First-principles data

We ran PET-OMat-S (machine-learned potential) on BiPO4 (space group Cmcm) (+2.25% biaxial strain in the (010) plane, other dimensions held) and found that its energy difference ΔE with respect to the unstrained lattice is 8.092 meV/atom and its mean in-plane normal stress in the tension-positive convention is 3.879 GPa.
When sodium lanthanum titanate (space group P4/mmm) is calculated with GGA-PBEsol, the a-axis lattice constant is 3.851 Å, the unit-cell edge length c is 7.793 Å, the density is 5.082 g/cm^3 and the mean NN distance is 2.077 Å.
When antimony(III) iodide (space group P63) is calculated with DFT-LDA (remark: doubtful), the volume is 38 Å³ per atom. Experiment gives SbI3 (R-3) a volume of 42.20 Å³/atom (diffraction).
We ran GGA-PBE on ScGaAl2N4 (space group P3m1) and found that its volume is 12 Å³ per atom.
When lanthanum scandium oxide (space group P3m1) is calculated with HSE, the calculated E_gap is 5.1 eV. Experiment gives LaScO3 (Pnma) a band gap of 6.0 eV (onset of optical conductivity).
When InCu7O4 (indium copper oxide) (space group C2/m) (biaxial ε_∥ = +1.5%, (001) plane) is calculated with GGA-PBEsol, the energy difference ΔE with respect to the unstrained lattice is 0.703 meV/atom and the mean in-plane normal stress in the tension-positive convention is 0.552 GPa.
We ran GGA-PBEsol on TaNbCN (space group P3m1) (biaxial ε_∥ = -1.2%, (10-10) plane) and found that its unit-cell edge length c is 5.787 Å, its density is 9.413 g/cm^3, its mean NN distance is 2.021 Å, its d_min(N–first shell) is 2.029 Å, its distance from N to its farthest first-shell neighbor is 2.069 Å and its perpendicular strain ε_⊥ along the (10-10) normal is 1.850 %.
We ran PBE+U on RbKNi2F6 (space group P4/mmm) and found that its maximum spin magnetic moment on a single atom is 1.830 μB.
When tetragonal perovskite barium titanium oxide (at 8 gigapascals) is calculated with GGA-PBEsol (remark: without LO-TO splitting), the maximum zone-center phonon frequency (no LO-TO splitting) is 503 cm-1. Experiment gives BaTiO3 (P4mm) at ambient pressure a highest zone-centre phonon of 515 cm⁻¹ (single crystal, Raman).
We ran GGA-PBEsol on Pd2Ni2AuIn5 intermetallic (space group Pm) and found that its volume is 18 Å³ per atom.
We ran rev-vdW-DF2 on ordered Si1.5Ge0.5C (space group P3m1) (at 1.5 gigapascals) and found that its volume is 14 Å³ per atom.
We ran SevenNet-l3i5 (machine-learned potential) on Ba2BiNbO6 (barium bismuth niobium oxide) (space group P4/mmm) and found that its elastic modulus C44 is 37.62 GPa.
When Si2P2O (space group Cmc21) (+2% biaxial strain in (001), no Poisson relaxation) is calculated with PBE+D4 (remark: doubtful: the k-points may have missed a band edge, or a crossing of bands), the electron band mass is 0.41 m₀.
When palladium disulfide (space group P-3m1) is calculated with optB88-vdW (remark: doubtful: it includes the strain energy of another functional's geometry), the formation enthalpy is -0.3 eV per atom. As measured, PdS2 (Pbca) has a formation enthalpy of -81.2 kJ/mol (298 K).
When Mn3SnC (manganese tin carbide) (space group R-3m) is calculated with MACE-MPA-0 (machine-learned potential) (remark: doubtful), the Debye temperature Θ_D from the average sound velocity is 406.5 K.
We ran GGA-PBE on a two-dimensional crystal of Mg2SnSe6S and found that its formation enthalpy is -0.5 eV per atom.
When fluorite-type nickel disilicide (+1.5% axial strain in the [001] direction) is calculated with GGA-PBEsol (remark: without LO-TO splitting), the maximum zone-center phonon frequency (no LO-TO splitting) is 336 cm-1.
We ran LAK on LaBiAl2O6 (lanthanum bismuth aluminum oxide) (space group P4/mmm) (remark: doubtful) and found that its harmonic average of the effective mass of holes over crystal directions is 1.271 m₀.
We ran GGA-PBE on In2GaAlO6 (space group P-6m2) (+3% biaxial strain in the (11-20) plane) and found that its a-axis lattice constant is 3.384 Å, its unit-cell edge length c is 12.49 Å, its density is 5.830 g/cm^3, its mean NN distance is 2.007 Å, its d_min(In–first shell) is 2.214 Å and its distance from In to its farthest first-shell neighbor is 2.266 Å.
We ran PET-MAD-S 1.6 (machine-learned potential) on Ga2NP (space group P-4m2) (-2.4% axial strain in the [100] direction) and found that its volume is 15 Å³ per atom.
When ReCoCuPb intermetallic (space group F-43m) is calculated with GGA-PBEsol, the formation enthalpy is 0.8 eV per atom.
We ran PET-OMAD-S (machine-learned potential) on Al3B3N4P2 (space group Cm) and found that its volume is 12 Å³ per atom.
When Ta2NbCN2 (space group Pm) is calculated with PET-MAD-S 1.6 (machine-learned potential), the volume is 12 Å³ per atom.
When SnSi11 (tin silicide) (space group P-4m2) (biaxial ε_∥ = +1%, (001) plane) is calculated with r²SCAN, the energy difference ΔE with respect to the unstrained lattice is 2.201 meV/atom and the mean in-plane normal stress in the tension-positive convention is 1.653 GPa.